{"compound": "PbSi₃C₄", "space_group": "P3m1", "method": "PBEsol", "remark": "doubtful", "static dielectric constant ε0": 13}
{"compound": "SnWO₅", "space_group": "I4mm", "method": "HSE06@PBE", "theoretical VBM–CBM gap [eV]": 4.1}
{"compound": "YScInN3", "space_group": "P3m1", "system": "+3% biaxial strain in the (0001) plane, other dimensions held", "method": "revPBE", "theoretical minimum vertical band gap [eV]": 1.890}
{"compound": "PbO", "space_group": "Cmce", "method": "rev-vdW-DF2", "electron effective mass [m0]": 0.28}
{"compound": "Al", "system": "uniaxial strain ε = -1% along [111]", "method": "PET-OMAD-S (machine-learned potential)", "strain energy [meV per atom]": 0.542, "applied uniaxial stress (σ > 0 for tension) [GPa]": -1.078}
{"compound": "NbSeI₂", "system": "two-dimensional crystal, ε_biax = +2.4% in plane", "method": "HSE06", "theoretical VBM–CBM gap [eV]": 1.5}
{"compound": "ordered Ta₀.₂₅Nb₀.₇₅Co₂", "space_group": "P3m1", "system": "ferromagnetic order", "method": "r2SCAN", "remark": "doubtful: it includes the strain energy of another functional's geometry", "E_form [eV atom⁻¹]": -0.1}
{"compound": "Sr₂ScNbO₆", "space_group": "I4/m", "method": "SevenNet-l3i5 (machine-learned potential)", "E_form [eV atom⁻¹]": -3.1}
{"compound": "L12 MnNi₃", "system": "biaxial ε∥ = -0.75%, (001) plane", "method": "LDA", "magnetization M [μB per atom]": 1.2, "experiment": "unstrained MnNi3 (Cu3Au type, Pm-3m): saturation moment per atom 1.1 μB (0 K, ordered state)"}
{"compound": "GeSiN₂O", "space_group": "P2₁", "system": "biaxial ε∥ = -0.75%, (010) plane", "method": "PBEsol", "static dielectric constant ε0": 7}
{"compound": "InTaAs2Cl2", "space_group": "Pm", "system": "+1.6% biaxial strain in the (001) plane", "method": "PBE+D3(BJ)", "a-axis lattice constant [angstrom]": 6.095, "unit-cell edge length b [angstrom]": 3.675, "c [angstrom]": 7.065, "density [g cm⁻³]": 5.437, "average nearest-neighbor distance ⟨dNN⟩ [angstrom]": 2.550, "shortest As–neighbor distance in the first coordination shell [angstrom]": 2.470}
{"compound": "SnSSe", "space_group": "P21/m", "method": "LDA", "theoretical VBM–CBM gap [eV]": 0.5, "experiment": "SnSSe (alloy, P-3m1): band gap 1.59 eV (nanostructure, diffuse reflectance)"}
{"compound": "Co2Os2O7", "space_group": "Fd-3m", "method": "PBE+U", "E_form [eV atom⁻¹]": -1.3}
{"compound": "AlSb", "space_group": "I-4m2", "method": "PET-OMat-S (machine-learned potential)", "volume [Å³ per atom]": 24, "experiment": "AlSb (F-43m): volume 28.86 Å³/atom (diffraction)"}
{"compound": "zinc-blende Sn₀.₅Ge₀.₅", "method": "PBEsol", "GH [GPa]": 30.22, "Young's modulus E in the Hill approximation [GPa]": 76.07, "C11 [GPa]": 81.38, "C12 [GPa]": 38.01, "C44 [GPa]": 37.75, "Poisson's ratio (Voigt–Reuss–Hill average)": 0.258}
{"compound": "CuPt-ordered Ga₀.₅Al₀.₅As", "method": "GFN1-xTB (tight binding)", "remark": "without LO-TO splitting", "top zone-centre optical mode [cm^-1]": 322}
{"compound": "ordered Ba₀.₅Sr₀.₅O", "space_group": "R-3m", "system": "biaxial ε∥ = -1.5%, (0001) plane", "method": "PBEsol+D3(BJ)", "directionally averaged hole effective mass (harmonic mean) [m0]": 1.281, "strain energy [meV per atom]": 4.007, "⟨σ∥⟩ (tension positive) [GPa]": -2.392}
{"compound": "Cd2HgF6", "space_group": "P-3m1", "method": "rSCAN", "E_form [eV atom⁻¹]": -2.2}
{"compound": "Sr₂TiRuO₆", "space_group": "P4/mmm", "system": "biaxial ε∥ = +2.4%, (100) plane", "method": "PBEsol", "magnetization M [μB per atom]": 0.1}
{"compound": "Ga2AlBAs4", "space_group": "Pm", "system": "at 3 GPa", "method": "PET-OMat-S (machine-learned potential)", "volume [Å³ per atom]": 20}
{"compound": "HfV₂MoN₄", "space_group": "P2/m", "system": "biaxial ε∥ = -0.8%, (001) plane", "method": "LDA", "theoretical VBM–CBM gap [eV]": 0.0}
{"compound": "Pt₃S₂Se₄", "space_group": "Cm", "system": "uniaxial strain ε = -1% along [001]", "method": "LDA", "mean density of states in a window of roughly ±0.2 eV centred on EF [states/eV per atom]": 0.199, "strain energy [meV per atom]": 0.571, "applied uniaxial stress (σ > 0 for tension) [GPa]": -0.849}
{"compound": "ZnSiO3", "space_group": "R32", "method": "rigid-ion Morse (force field)", "GH [GPa]": 73.61, "Young's modulus E in the Hill approximation [GPa]": 198.6, "C11 [GPa]": 344.8, "C12 [GPa]": 187.4, "C13 [GPa]": 110.3, "C33 [GPa]": 473.0}
{"compound": "FeCo2NiB2", "space_group": "Fmm2", "system": "-2% biaxial strain in the (100) plane", "method": "PBEsol", "magnetization M [μB per atom]": 0.6}
{"compound": "BaAlBO₃F₂", "space_group": "P-62c", "system": "-1.5% biaxial strain parallel to (0001), zero out-of-plane strain", "method": "PBEsol", "average nearest-neighbor distance ⟨dNN⟩ [angstrom]": 1.724, "shortest O–neighbor distance in the first coordination shell [angstrom]": 1.373, "longest O–X distance (X = first-shell neighbor) [angstrom]": 1.373}
{"compound": "TiGeO₄", "space_group": "P-4m2", "method": "PBE", "E_form [eV atom⁻¹]": -2.1}
{"compound": "NaReS4", "space_group": "I41/amd", "method": "PBE", "directionally averaged hole effective mass (harmonic mean) [m0]": 0.674}
{"compound": "TiPb₂TaO₆", "space_group": "Fm-3m", "method": "SevenNet-0 (machine-learned potential)", "E_form [eV atom⁻¹]": -2.2}
{"compound": "HfTe₂", "system": "two-dimensional crystal", "method": "PBE", "work function φ [eV]": 4.7}
{"compound": "SnVS₂Se₂", "space_group": "P-6m2", "method": "PBE+D3(BJ)", "density [g cm⁻³]": 5.469, "average nearest-neighbor distance ⟨dNN⟩ [angstrom]": 2.560, "a-axis lattice constant [angstrom]": 3.456, "c [angstrom]": 11.50, "mean distance between the tin site and the 6 closest atoms [angstrom]": 2.701}
{"compound": "TaMoS₄", "space_group": "P-6m2", "system": "biaxial ε∥ = +1.2%, (0001) plane", "method": "PBE+D3(BJ)", "mean density of states in a window of roughly ±0.2 eV centred on EF [states/eV per atom]": 0.396, "strain energy [meV per atom]": 3.969, "⟨σ∥⟩ (tension positive) [GPa]": 3.139}
{"compound": "ordered Hf₀.₂₅Ti₀.₇₅O₂", "space_group": "P2/m", "system": "biaxial ε∥ = -1.5%, (001) plane", "method": "PBE", "theoretical minimum vertical band gap [eV]": 1.999}